DFT results

gallium(II) telluride (GaTe), isolated sheet, +2% uniaxial strain in its plane, at right angles to a shortest lattice vector; PBEsol (remark: without LO-TO splitting); highest zone-center phonon frequency: 286 cm⁻¹
K3NbO8 in I-42m, #121, +1% biaxial strain in the (110) plane; PET-OMAD-S (machine-learned potential); energy relative to the unstrained cell: 0.288 meV/atom; mean in-plane stress, positive in tension: 0.314 GPa
InGa2AlO6 in Cm, #8, at 12 GPa; PW91; mean electron effective mass: 0.25 electron masses
Cd4SSe2Te in Cm; PBEsol; calculated band gap: 0.34 eV
NaSn2As2 in R-3m, +2.4% uniaxial strain along [1-100]; LDA; volume: 24.9 Å³ per atom [measured: unstrained NaSn2As2 (R-3m): volume = 25.55 Å³/atom (diffraction)]
Ba2SnTiO6 in P4mm, #99; PBE; static dielectric constant: 30.2
Bi2AlFeO6 in R3, -3% uniaxial strain along [0001]; PBEsol (remark: not the ground state); volume: 11.5 Å³ per atom
strontium cerate (SrCeO3) in P3m1, #156, +2.4% biaxial strain in the (0001) plane; PBE (remark: without LO-TO splitting); highest zone-center phonon frequency: 496 cm⁻¹
HgZnS2 in P3m1, #156, +1.6% biaxial strain in the (0001) plane, other dimensions held; PET-OMAD-S+D3(BJ) (machine-learned potential); energy relative to the unstrained cell: 4.894 meV/atom; mean in-plane stress, positive in tension: 2.218 GPa
yttrium indium oxide (YInO3) in R32, #155; AM05 (remark: doubtful); hole mass (harmonic mean over directions): 2.148 m_e
GST-225 (Ge2Sb2Te5) in Cm, #8; r²SCAN; formation energy: -0.04 eV per atom [measured: Ge2Sb2Te5 (layered tetradymite-like, P-3m1): formation enthalpy = -96.16 kJ/mol (298 K, silver-saturated, extrapolated from 455-505 K, EMF of galvanic cells)]
boron phosphide (BP) in P63/mmc, #194, at 3 GPa; rev-vdW-DF2; volume: 14.7 Å³ per atom [measured: BP (F-43m) at ambient pressure: volume = 11.68 Å³/atom (diffraction)]
Sn2SSe3, isolated sheet; CHGNet 0.3.0 (machine-learned potential) (remark: doubtful: the cells may differ in a second way, such as a distortion that only some of them made, so their differences needn't come from the stated change); mean in-plane Young's modulus of the sheet: 14.20 N/m
GdRu2 in Fd-3m, -1.2% biaxial strain in the (001) plane; PET-OMat-S (machine-learned potential); volume: 18.1 Å³ per atom
PZT 50/50 (Pb2ZrTiO6) in P4/mmm, #123; PBEsol; volume: 13.1 Å³ per atom
TiGeO4 in P-421m, #113, -1.5% biaxial strain in the (001) plane; rigid-ion Morse (force field); energy relative to the unstrained cell: 6.875 meV/atom; mean in-plane stress, positive in tension: -7.531 GPa
Si6CSn5 in Cm, #8, +2.4% uniaxial strain along [100]; PBE; longest distance from Sn to its first shell of neighbours: 3.222 Å; mean transverse strain: -0.817 %
Na2AgInF6 in Fm-3m, #225; HSE06@PBE; calculated smallest direct gap: 2.730 eV
Ce3ZrO8 in C2/m, #12, at 20 GPa; PBEsol; lowest optical phonon at the zone centre (negative if imaginary): 120.7 cm⁻¹
Ge2In2S5, isolated sheet; WC; ionization potential: 5.92 eV
2H-WSSe, +2% biaxial strain in the (0001) plane, other dimensions held; PET-OMat-S+D3(BJ) (machine-learned potential); energy relative to the unstrained cell: 11.68 meV/atom; mean in-plane stress, positive in tension: 4.832 GPa
NbPt2Si3 in Pmc21; PET-OMat-S (machine-learned potential); bulk modulus: 164 GPa
HfZr2C2N in P3m1, #156; PBE (remark: doubtful: it includes the strain energy of another functional's geometry); formation energy: -1.34 eV per atom
Zr2TiTaSi8 in P2; r²SCAN; calculated band gap: 0.00 eV